First-principles data

In the lab, unstrained CoGe (P213) shows a band gap of 0 eV (metallic, no gap). We ran vdW-DF-cx on CoGe (space group Pnma) (-3% biaxial strain in the (010) plane) and found that its calculated band gap is 0.00 eV.

We ran DFT-HSE06 on NbCuZn2 (space group P4/mmm) and found that its elastic constant C13 is 100.8 GPa, its elastic constant C33 is 162.0 GPa, its elastic constant C44 is 105.8 GPa, its Poisson's ratio (Hill average) is 0.286, its longitudinal speed of sound in a polycrystal is 5.119 km/s and its transverse speed of sound in a polycrystal is 2.803 km/s.

When monoclinic Zn4SrBaO6 (space group No. 12) is calculated with DFT-PBEsol, the formation energy is -1.87 eV per atom.

When Rb2NbMnF6 (space group Fm-3m) is calculated with MACE-MPA-0 (machine-learned potential), the lowest optical phonon at the zone centre (negative if imaginary) is 63.85 cm⁻¹.

When monoclinic Mg8SeSTe6 (space group No. 6) (+2% uniaxial strain along [010], other dimensions held) is calculated with DFT-PBEsol, the energy relative to the unstrained cell is 2.162 meV/atom and the uniaxial stress, positive in tension is 1.112 GPa.

We ran DFT-PBEsol on tetragonal Mg5SrN2Sb2 (space group No. 139) and found that its bulk modulus is 75 GPa.

We ran DFT-r2SCAN on Cs6OTe2 (space group Fm-3m) and found that its hole mass (harmonic mean over directions) is 0.657 m_e.

We ran B1WC on monoclinic AlBi2O4F (space group No. 12) and found that its calculated band gap is 4.04 eV.

When monoclinic PdCaBr5 (space group No. 15) is calculated with DFT-HSE06, the calculated band gap is 0.00 eV.

We ran rSCAN on tetragonal AuVHf2 (space group No. 123) (on the lattice of Ti2VAu) and found that its density of states within about 0.2 eV of the Fermi level is 0.866 states/eV per atom and its mean Fermi velocity is 3.907 10⁵ m/s.

We ran DFT-HSE06 on rhombohedral Zn5S4Te (space group No. 160) (at 1.5 GPa) and found that its calculated band gap is 1.19 eV.

When ZnAl2SiO6 (space group R3) is calculated with DD-r2SCANH, the calculated band gap is 8.47 eV.